Simulation summary

compound & symmetry & case & functional & remark & result & experiment \\
\hline
SnPb$_2$SiO$_8$ & P2/m & - & SCAN & doubtful: it includes the strain energy of another functional's geometry & energy of formation -1.53 eV per atom & - \\
In$_2$AlGaSe$_4$ & I$\bar{4}$2m & - & r2SCAN & - & density of states within about 0.2 eV of the Fermi level 0.080 states/eV per atom & - \\
CdHfAs$_2$ & R$\bar{3}$m & - & SevenNet-l3i5 (machine-learned potential) & - & energy of formation -0.43 eV per atom & - \\
Cs2MoOBr5 & I4mm & -3% biaxial strain in the (001) plane & PBEsol+SOC & - & largest spin moment on one atom 0.793 μB; largest orbital moment on one atom, in size 0.024 μB & - \\
Cd3Sn3BiAs2Sb3 & Cm & - & PBEsol & - & energy of formation 0.02 eV per atom & - \\
Cs$_2$K$_2$ZnAs$_2$ & R$\bar{3}$m & - & HSE06 & - & calculated band gap 1.28 eV & - \\
La3FeSb & P4mm & - & PET-OMat-S (machine-learned potential) & without LO-TO splitting & top optical phonon 159 cm⁻¹ & - \\
CsRb3Tl2In2Te4 & Pm & - & HSE06 & - & calculated smallest direct gap 1.706 eV & - \\
MoCl3 & R-3c & - & MACE-MPA-0 (machine-learned potential) & - & volume 23.5 Å³ per atom & MoCl3 (C2/c): volume = 22.32 Å³/atom (diffraction) \\
NaRb$_2$TlCl$_6$ & R$\bar{3}$ & - & HISS & - & calculated band gap 4.08 eV & - \\
Mo$_3$AsP$_2$ & P$\bar{6}$2c & - & r2SCAN & - & calculated band gap 0.00 eV & - \\
CoPt7Ge2 & Cm & - & PBEsol & - & transverse speed of sound in a polycrystal 1.891 km/s; elastic Debye temperature 254.6 K & - \\
Ga$_2$BiSbS$_4$ & P2 & - & BEEF-vdW & - & energy of formation -0.42 eV per atom & - \\
Hg2Pb2AsP2Sb & C2 & - & HSE03 & - & density of states within about 0.2 eV of the Fermi level 0.049 states/eV per atom & - \\
CsCd$_4$As$_3$ & P4/mmm & - & TPSS & - & calculated smallest direct gap 0.310 eV & - \\
RhAg$_2$Ga & P4/mmm & - & PBEsol & - & volume 15.2 Å³ per atom & - \\
Cd$_3$HgZn$_2$Se$_6$ & Cm & - & optPBE-vdW & doubtful: the gap is so narrow that the bands may be inverted & hole mass (harmonic mean over directions) 0.076 m_e & - \\
Sc$_2$CrAuC & P4/mmm & at 4 GPa & PBEsol & without LO-TO splitting & top optical phonon 729 cm⁻¹ & - \\
Sc$_2$GaAlN$_4$ & P4/mmm & at 1.5 GPa & WC & - & calculated band gap 0.32 eV & - \\
TaMo$_7$ & P4/mmm & - & PBEsol & - & bulk modulus 271 GPa & - \\
Li$_2$BaCaAs$_2$ & P$\bar{3}$m1 & on the lattice of Li2BaCaP2 & LDA & without LO-TO splitting & top optical phonon 443 cm⁻¹ & - \\
InGa2AlSb4 & C2/m & - & LDA & - & density of states within about 0.2 eV of the Fermi level 0.498 states/eV per atom & - \\
Ti$_4$Ta$_4$SiGe$_3$ & Amm2 & -1.2% biaxial strain in the (100) plane & PBEsol & - & lattice constant a 5.342 Å; lattice constant b 5.250 Å; lattice constant c 13.91 Å; density 9.885 g/cm³; mean distance to the nearest neighbour 2.575 Å; shortest distance from Ge to its first shell of neighbours 2.550 Å & - \\
BaGeAs$_2$O$_8$ & C2/m & -0.5% biaxial strain in the (001) plane & PBEsol & - & energy relative to the unstrained cell 0.389 meV/atom; mean in-plane stress, positive in tension -0.899 GPa & - \\